| Crystal | Space group | Case | measured | Theory | Result |
|---|---|---|---|---|---|
| barium thorate | I4/mmm | - | BaThO3 (Pm-3m): volume = 17.98 Å³/atom (diffraction) | r²SCAN | volume 18 Å3/atom |
| AgAl5S8 | R-3m | - | Ag0.5Al2.5S4 (alloy, spinel, Fd-3m): density = 3.26 g/cm³ (X-ray density) | r²SCAN | ρ_calc 3.19 g cm⁻³; E_coh per atom 4.21 eV/atom |
| MnTh3Sb2N3 | P4/nmm | - | - | r²SCAN | E_form -1.5 eV/atom |
| MgAu6Sb | P4/mmm | - | - | r2SCAN+rVV10 | E_form -0.1 eV/atom |
| Cs2CoI4 | Pnma | - | - | r2SCAN+rVV10 | E_form -1.2 eV/atom |
| cobalt monophosphide | Pnma | - | density = 6.24 g/cm³ (MnP type) | r²SCAN | ρ_calc 6.60 g cm⁻³; signed distance to the hull of all other phases (positive above) -18 meV per atom; E_coh per atom 4.56 eV/atom; electronic DOS g(EF) 0.31 per eV per atom |
| cadmium diarsenide | Pna2_1 | - | - | r2SCAN+rVV10 | gravimetric O2 uptake in the first step 12.2 % |
| Li2SrGeS4 | I-42m | - | band gap = 3.75 eV (powder, optical absorption edge) | r²SCAN | calculated minimum direct band gap 2.56 eV |
| Rb3BiF6 | P-31c | - | - | r²SCAN | ρ_calc 4.24 g cm⁻³; E_coh per atom 3.73 eV/atom |
| MgIO4(IO3) | P1 | - | - | r²SCAN | net magnetic moment μ 0.0 μB/atom |
| Ag3V2F14 | R-3m | - | - | r2SCAN+U | ρ_calc 4.40 g cm⁻³; signed distance to the hull of all other phases (positive above) 29 meV per atom; electronic DOS g(EF) 0.29 per eV per atom |
| Li2MgTa2O7 | P-1 | - | - | r²SCAN | shear modulus G 57 GPa; Young's modulus E 146 GPa |
| K2TeCl2F4 | I4/mmm | - | - | r2SCAN+rVV10 | volume 24 Å3/atom |
| Sc4Ir7As6 | Im-3m | - | - | r²SCAN | ρ_calc 12.00 g cm⁻³; signed distance to the hull of all other phases (positive above) 40 meV per atom; E_coh per atom 5.74 eV/atom; electronic DOS g(EF) 0.33 per eV per atom |
| PbMoF6 | R-3 | element: Li | - | r2SCAN+U | mean binding energy of Li in the voids 3.58 eV per atom; mean voltage on filling with Li 3.58 V; swelling on filling with Li 3.5 %; energy above rivals once filled with Li 33 meV per atom; mean voltage of filling it with Li 3.58 V |
| ReMn3 | Pm-3n | ISPIN = 1 | - | PBE | E_form 0.1 eV/atom |